Ga<sub>2</sub>NP (P3m1, No. 156), on the lattice of Al2NP by SCAN → average DOS within approximately ±0.2 eV of the Fermi level 0.065 states/eV per atom
Pt<sub>2</sub>SSe<sub>3</sub> (P2/m, No. 10) by PBE+D3(BJ) (remark: doubtful: the average over energy may be far from the value at the Fermi level itself, and can even change the other way) → average DOS within approximately ±0.4 eV of the Fermi level 0.225 states/eV per atom
Al<sub>3</sub>La<sub>2</sub>O<sub>9</sub>Sc (P-3m1, No. 164) by MACE-MPA-0 (machine-learned potential) → frequency of the lowest Γ-point optical mode (negative values denote imaginary frequencies) -267.3 cm-1
Ba<sub>3</sub>O<sub>9</sub>SnTi<sub>2</sub> (P4/mmm, No. 123), at 4 GPa by DFT (PBE) (remark: doubtful) → direction-averaged hole mass m<sub>h</sub> (harmonic mean) 1.190 m_e
AgCo (P3m1, No. 156), -0.5% biaxial strain in the (0001) plane by EAM (force field) → volume per atom 14.2 Å3/atom
Sb2Te3, sheet by HSE06@PBE → calculated E<sub>g</sub>^dir 1.159 eV
AlGaNP (R3m, No. 160), at 2 GPa by mBJ → calculated E<sub>g</sub> 0.00 eV
quartz-type germania by DFT (PBE) → E<sub>form</sub> -1.57 eV/atom [measured: formation enthalpy = -1.9 eV/atom (298 K, thermochemical tables)]
Ge3Si3N8 (Pm), -1% uniaxial strain along [001] by PBEsol+D3(BJ) → calculated E<sub>g</sub>^dir 3.221 eV
cubic potassium antimonide (Fm-3m, No. 225), at 2 GPa by DFT-LDA → volume per atom 31.2 Å3/atom [measured: K3Sb (Fm-3m) at ambient pressure: volume = 38.29 Å³/atom (diffraction)]
AlGaPSb (P3m1, No. 156), +2.25% shear strain between [1-100] and [0001] by DFT (PBEsol) → average nearest-neighbour interatomic distance 2.448 Å, shortest Sb–X distance (X in the first shell) 2.583 Å, largest Sb–ligand distance in the first coordination shell 2.642 Å
AuCuNi<sub>4</sub>Sn<sub>2</sub> (R-3m, No. 166) by DFT (PBE) → E<sub>form</sub> -0.06 eV/atom
WMo2VSO7 (Cm) by DFT-LDA (remark: doubtful: it includes the strain energy of another functional's geometry) → E<sub>form</sub> -2.16 eV/atom
Ga<sub>6</sub>In<sub>2</sub>Se<sub>5</sub>Te<sub>3</sub> (P3m1, No. 156) by PBE+D3(BJ) → electron effective mass m* 0.07 m_e
hafnium monocarbide (P-6m2, No. 187) by PET-OMat-S (machine-learned potential) → volume per atom 13.1 Å3/atom
CoCr<sub>2</sub>Na<sub>3</sub>O<sub>6</sub> (C2/m, No. 12) by PBE+U → cell parameter a 13.76 Å, unit cell dimension b 2.989 Å, c 6.373 Å, conventional unit-cell parameter β 108.3 °
Ge<sub>3</sub>Si (P-4m2, No. 115), +3.6% biaxial strain in the (001) plane by GFN1-xTB (tight binding) → E<sub>strained</sub> − E<sub>unstrained</sub> 19.50 meV/atom, mean in-plane stress σ<sub>∥</sub> (positive = tensile) 3.486 GPa
HfS<sub>8</sub>Sn<sub>2</sub>V (C2/m, No. 12), on the lattice of TiVSn2S8 by DFT-LDA → magnetization M 0.09 μB/atom
AsBi<sub>7</sub>Se<sub>4</sub> (P3m1, No. 156) by r2SCAN+rVV10 → average DOS within approximately ±0.4 eV of the Fermi level 0.366 states/eV per atom
tetragonal tin(II) fluoride, -1% biaxial strain in the (001) plane by DFT (PBEsol) → relative change in the (001) interplanar spacing 0.579 %
Si3C2Ge (P3m1) by DFT (PBE) → cell parameter a 3.254 Å, c 8.674 Å, crystallographic density D<sub>x</sub> 3.776 g/cm3, average nearest-neighbour interatomic distance 1.980 Å
PdAgCoIn (P3m1) by optB86b-vdW → average DOS within approximately ±0.2 eV of the Fermi level 0.864 states/eV per atom, mean magnitude of the group velocity on the Fermi surface 2.948 10⁵ m/s, spin polarisation near the Fermi level -50.60 %, largest local spin magnetic moment μ<sub>spin</sub> 1.373 μB
h-boron nitride, +3% uniaxial strain along [0001] by DFT-LDA (remark: doubtful) → direction-averaged hole mass m<sub>h</sub> (harmonic mean) 0.987 m_e
C<sub>8</sub>Si<sub>5</sub>Ta<sub>3</sub> (P-4, No. 81) by PET-OMAD-S (machine-learned potential) → E<sub>form</sub> 0.08 eV/atom